First-principles data

1. Li₂HfWO₆ (R3, #146): r²SCAN bulk elastic modulus 127 GPa
2. HfTi₃C₄ (Cmmm, #65): r²SCAN bulk elastic modulus 255 GPa
3. Ba₂Ag₃Hg₂ (Cmcm, #63): r²SCAN bulk elastic modulus 38 GPa
4. calcium metavanadate (Pbcn, #60): r²SCAN bulk elastic modulus 111 GPa [experiment: CaV2O6 (C2/m): bulk modulus 49.1 GPa (powder, high-pressure synchrotron X-ray diffraction)]
5. Ba₃Cu₂O₅ (Immm, #71): r²SCAN bulk elastic modulus 98 GPa
6. AuBr₂ (C2/m, #12): r2SCAN+rVV10 bulk elastic modulus 20 GPa
7. CaMnF₆ (R3̄, #148): r2SCAN+U bulk elastic modulus 15 GPa
8. Sc₃SnO (P4/mbm, #127): r²SCAN bulk elastic modulus 103 GPa
9. V₈InC₄ (C2/m, #12): r²SCAN bulk elastic modulus 210 GPa
10. MnPd₃Ge₂ (Pnma, #62): r²SCAN bulk elastic modulus 141 GPa
11. Y₂Ir₃Al (R3̄m, #166): r²SCAN bulk elastic modulus 172 GPa
12. diyttrium trisulfide (R3̄c, #167): r²SCAN bulk elastic modulus 76 GPa